First-principles data

formula  space group  system  lab value  method  volume [Å^3/atom]
cinnabar (mercury(II) sulfide)  #154  pressure: 2 GPa  HgS (P3221) at ambient pressure: volume = 23.55 Å³/atom (diffraction)  optPBE-vdW  24